Ti2O2N (space group Pmmn) / r2SCAN meta-GGA / B0: 210 GPa
Ca3MgAl6O12 (space group R3m) / r2SCAN meta-GGA / shear modulus G: 32 GPa / modulus of elasticity: 81 GPa
Hf3Bi (space group I-4) / r²SCAN+rVV10 / magnetic moment per atom: 0.00 μ_B/atom
La4Rh6O19 (space group I23), double counting: following, bands: r2scan, kelvin: 600 / r²SCAN+DMFT at 600 K, paramagnetic, with an assumed rate for phonons / DMFT-calculated specific electrical resistance at 600 K: 552 μΩ-cm / thermoelectric power calculated within DMFT at 600 K: 30 μV/K
AgCuSb2Se4 (space group C2/c) / r2SCAN meta-GGA / shear modulus G: 12 GPa / modulus of elasticity: 31 GPa
Ti8O13 (space group R-3) / r²SCAN+U / B0: 162 GPa
Cs4Na2Y2(O2)F10 (space group Immm) / r²SCAN+rVV10 / magnetic moment per atom: 0.00 μ_B/atom
Pt2Si (space group Fm-3m) / r2SCAN meta-GGA / calculated band gap: 0.00 eV
LiMgAs (space group F-43m) / HSE06 hybrid DFT / magnetic moment per atom: 0.00 μ_B/atom
Si27As4(110) slab (space group I-43m) / r2SCAN meta-GGA (remark: may be polar) / E_surf: 1.41 J m-2
AlSiP (space group P3m1) / r²SCAN+rVV10 / magnetic moment per atom: 0.00 μ_B/atom
ZnTeO3 (space group Pbca), temperature: 300 / HSE06 hybrid DFT / κph at 300 K along the most thermally conductive direction, from the BTE at the HSE06 level: 1.27 W m⁻¹ K⁻¹ / isotopically pure mean κL at 300 K (HSE06, BTE): 1.14 W m⁻¹ K⁻¹ / τ_4ph⁻¹/τ_tot⁻¹ for heat-carrying phonons at T = 300 K (HSE06, Boltzmann equation): 21.0 % / mean free path above which phonons carry half of the heat at 300 K (Boltzmann transport, HSE06): 10.0 nm / a-axis lattice thermal conductivity at 300 K (BTE, HSE06): 0.88 W m⁻¹ K⁻¹ / BTE-calculated LTC along the b axis at 300 K using HSE06: 1.27 W m⁻¹ K⁻¹
LiBaYMg2Ag2Sb4(001) slab (space group P21/m) / r2SCAN meta-GGA (remark: may be polar) / E_surf: 0.43 J m-2
Cr2Co2Rh2Ga7 (space group R-3m) / r2SCAN meta-GGA / mass per unit volume: 8.54 g/cc / energy relative to competing phases: 14 meV atom⁻¹ / cohesive energy Ec: 3.97 eV per atom / DOS(EF): 0.30 per eV per atom
BiInO2 (space group R-3m) / r²SCAN+rVV10 / formation enthalpy: -1.41 eV per atom
PdBrCl (space group Cmcm) / a learned potential, harmonic, on a structure that the potential relaxed and DFT didn't / lowest Γ-point optical phonon frequency from a machine-learned potential (negative if imaginary): 17 cm^-1 / maximum phonon frequency at Γ from a machine-learned interatomic potential (no NAC): 325 cm^-1 / lowest phonon frequency at cell-doubling wavevectors from a machine-learning potential (negative if imaginary): -5 cm^-1 / highest phonon frequency from a machine-learned interatomic potential: 340 cm^-1
Sr2BiO4 (space group Pbam) / r2SCAN meta-GGA / minimum ħω_p over polarizations: 1.20 eV / Ep,mid/Ep,max of the three principal plasma energies: 0.53 / total solar absorptance of a smooth, flat surface: 83 % / visible light transmission (VLT) at 10 nm film thickness: 87 % / localised surface plasmon Q factor (−ε1/ε2) for 633 nm light: 0.00 / 633 nm reflectivity: 14 %
KAuH3(101) slab (space group I4/mmm) / r²SCAN+rVV10 / E_surf: 0.38 J m-2
delta′-LiAl3 / r2SCAN meta-GGA / shear modulus G: 50 GPa / modulus of elasticity: 120 GPa
LuCoTe (space group F-43m) / HSE06 hybrid DFT / calculated band gap: 1.21 eV
Hg6Cd2ZrTi7O24 (space group R3) / r²SCANh / formation enthalpy: -2.22 eV per atom
BaMgPt2O6 (space group C2/m) / r2SCAN meta-GGA / magnetic moment per atom: 0.00 μ_B/atom
Ta2SiTe4 (space group P21/c) / r²SCAN+rVV10 / shear modulus G: 26 GPa / modulus of elasticity: 65 GPa
BeTe (space group F-43m) / DD-r²SCANH with spin-orbit coupling / calculated band gap: 2.75 eV; vs experiment: band gap 2.8 eV (indirect)
InGa2P3 (space group Cmc21) / r²SCAN+rVV10 / magnetic moment per atom: 0.00 μ_B/atom
KNbB2O6 (space group Pmn21) / PBE0 / V/N: 13.8 A^3/atom
Na3Bi (space group Fm-3m) / r²SCAN+rVV10, Reuss's bound at 300 K / r2SCAN+rVV10 bulk modulus (Reuss average) at 300 K: 18.9 GPa
Cd5GeAs2S4 (space group P-4m2) / r2SCAN meta-GGA / mass per unit volume: 4.97 g/cc / energy relative to competing phases: 32 meV atom⁻¹ / cohesive energy Ec: 2.79 eV per atom / DOS(EF): 0.01 per eV per atom
LiBa4IrW2O12 (space group P4/mmm) / r²SCAN+U / magnetic moment per atom: 0.00 μ_B/atom
Sc2GaGeO2 (space group P-4m2), (101) surface / GGA-PBEsol / E_surf: 0.97 J m-2
Sc6Ti2O13(010) slab (space group Amm2) / DFT-LDA / E_surf: 1.04 J m-2
GeSe (space group R-3m) / r²SCAN+rVV10 / B0: 33 GPa; vs experiment: GeSe (Pnma): bulk modulus 37.9 GPa